rhombohedral As₂CCa (space group R3̄m) by PET-MAD-S 1.6 (machine-learned potential) (remark: without LO-TO splitting) => top optical phonon 1175 cm-1
SrMgS2O8 (space group R-3), +1.5% biaxial strain in the (0001) plane by DFT-r2SCAN (remark: without LO-TO splitting) => top optical phonon 1175 cm-1
triclinic AuO₃Se (space group P1̄) by r²SCAN+D3(BJ) (remark: without LO-TO splitting) => top optical phonon 762 cm-1
tetragonal KNa₂O₄V (space group I4̄2m), external pressure of 2.5 GPa by DFT-r2SCAN (remark: without LO-TO splitting) => top optical phonon 842 cm-1
CoGe2 (space group Fm-3m), on the lattice of CoSi2 by DFT-PBEsol (remark: without LO-TO splitting) => top optical phonon 312 cm-1
tetragonal AlIn₂Ir₃ (space group P4/mmm) by DFT-PBEsol (remark: without LO-TO splitting) => top optical phonon 364 cm-1
orthorhombic N₃Sc₂Y (space group Cmcm) by DFT-r2SCAN (remark: without LO-TO splitting) => top optical phonon 595 cm-1
hexagonal GeNbW (space group P6̄2m) by PET-OMAD-S (machine-learned potential) (remark: without LO-TO splitting) => top optical phonon 312 cm-1
Pt2IBr3 (space group P1), -3% biaxial strain in the (001) plane, other dimensions held by DFT-r2SCAN (remark: without LO-TO splitting) => top optical phonon 240 cm-1
triclinic Br₅H₂Sc (space group P1) by HSE06+D3(BJ) (remark: without LO-TO splitting) => top optical phonon 1746 cm-1
rhombohedral tungsten disulfide (WS₂) (space group R3̄m) by optB88-vdW (remark: without LO-TO splitting) => top optical phonon 369 cm-1; vs experiment: WS2 (P63/mmc): highest zone-centre phonon = 438 cm⁻¹ (at 300 K, by infrared reflectance, on a pressed pellet)
KNaTa2O6 (space group Fm-3m) by MACE-MPA-0 (machine-learned potential) (remark: without LO-TO splitting) => top optical phonon 913 cm-1
monoclinic Cl₂GaI (space group C2/m) by HSE06+D3 (remark: without LO-TO splitting) => top optical phonon 417 cm-1
tetragonal PbSe₄Sr₃ (space group P4/mmm), (001) in-plane biaxial strain of +1% by DFT-r2SCAN (remark: without LO-TO splitting) => top optical phonon 161 cm-1
K2ZnSnBi2 (space group P3m1) by DFT-r2SCAN (remark: without LO-TO splitting) => top optical phonon 174 cm-1
SrNiSi (space group P4/nmm), -1% biaxial strain in the (001) plane by CHGNet 0.3.0 (machine-learned potential) (remark: doubtful: it relaxed to a cell whose proportions differ from the given one's by over 8%; without LO-TO splitting) => top optical phonon 275 cm-1
SrMgZnIn2 (space group I-4m2) by DFT-PBEsol (remark: without LO-TO splitting) => top optical phonon 225 cm-1
orthorhombic AsN₃Nb₂Ta₂ (space group Pmm2), (001) in-plane biaxial strain of -1.6% by MACE-MPA-0 (machine-learned potential) (remark: doubtful: it relaxed to a cell whose proportions differ from the given one's by over 8%; without LO-TO splitting) => top optical phonon 456 cm-1
Ce2TeH4 (space group R-3m) by DFT-PBEsol (remark: without LO-TO splitting) => top optical phonon 1093 cm-1
PdAuIn2 (space group P-3m1) by PET-OMat-S (machine-learned potential) (remark: without LO-TO splitting) => top optical phonon 167 cm-1
rhombohedral LiRhSSe (space group R3m) by N12 (remark: without LO-TO splitting) => top optical phonon 303 cm-1
trigonal BaMgO₈S₂ (space group P3̄m1) by DFT-PBEsol (remark: without LO-TO splitting) => top optical phonon 1150 cm-1
triclinic AlAsIn₃N₂P (space group P1), -1% uniaxial deformation along [001] by DFT-PBEsol (remark: without LO-TO splitting) => top optical phonon 652 cm-1
Ca3AuN (space group Pm-3m) by DFT-PBEsol (remark: without LO-TO splitting) => top optical phonon 324 cm-1